Calculated properties

* anatase-type ZrO2 (space group I41/amd), +3% uniaxial strain along [001], other dimensions held: r2SCAN meta-GGA theoretical smallest direct gap 4.694 eV; vs lab value: unstrained ZrO2 (monoclinic, P21/c): smallest direct gap 5.3 eV (electron energy loss spectroscopy)
* Ga5AlP6 (space group P3m1): HSE06@PBE theoretical smallest direct gap 2.143 eV
* CdSnO2 (space group P21/m), under 8 GPa: PBE0@PBE theoretical smallest direct gap 1.867 eV
* CdZn2S3 (space group P3m1): DFT (PBEsol) theoretical smallest direct gap 1.394 eV
* PbGeSi14 (space group P-42m), [001] axis strained uniaxially by +0.8%: HSE06 hybrid DFT theoretical smallest direct gap 0.574 eV
* 4H-carborundum (space group P63mc), (0001) in-plane biaxial strain of +1.5%: HSE06@PBE theoretical smallest direct gap 4.392 eV; vs lab value: unstrained SiC (cubic, F-43m): smallest direct gap 6.0 eV (300 K)
* hexagonal zinc monosulfide, [0001] axis strained uniaxially by +0.5%: HSE06@PBE theoretical smallest direct gap 3.182 eV; vs lab value: unstrained ZnS (2H, P63mc): band gap 3.91 eV (2 K, gap at Gamma)
* NaLiNb2O6 (space group R3), at 2 GPa: HSE06@PBE theoretical smallest direct gap 5.130 eV
* InAlN2 (space group P3m1), [0001] axis strained uniaxially by +2%: DFT-LDA theoretical smallest direct gap 0.896 eV; vs lab value: Al0.5In0.5N (alloy, wurtzite, P63mc): optical gap 2.56 eV (film, sputtered on sapphire, degenerate n-type 10^20-10^21 cm-3, Burstein-Moss shifted)
* ZrHfO4 (space group P4/mmm), at 5 GPa: HSE06@PBE theoretical smallest direct gap 5.380 eV
* Al2GaN3 (space group P3m1): DFT-LDA theoretical smallest direct gap 3.149 eV; vs lab value: Al2GaN3 (alloy, P63mc): band gap 4.87 eV (film, optical transmittance and reflectance)
* TlAlSe2 (space group I4/mcm), in the unit cell of TlGaSe2: HSE06 hybrid DFT theoretical smallest direct gap 0.815 eV
* Sr2InTaO6 (space group C2/m): DFT-LDA theoretical smallest direct gap 3.822 eV; vs lab value: Sr2InTaO6 (P21/c): band gap 3.84 eV (powder, diffuse reflectance)
* PbZrS3 (space group Pnma): DFT-LDA theoretical smallest direct gap 1.216 eV
* Cd4SeTe3 (space group Pmm2): HSE06@PBE theoretical smallest direct gap 1.288 eV
* alpha-anhydrous beryllium sulfate: PBE+D3(BJ) theoretical smallest direct gap 7.280 eV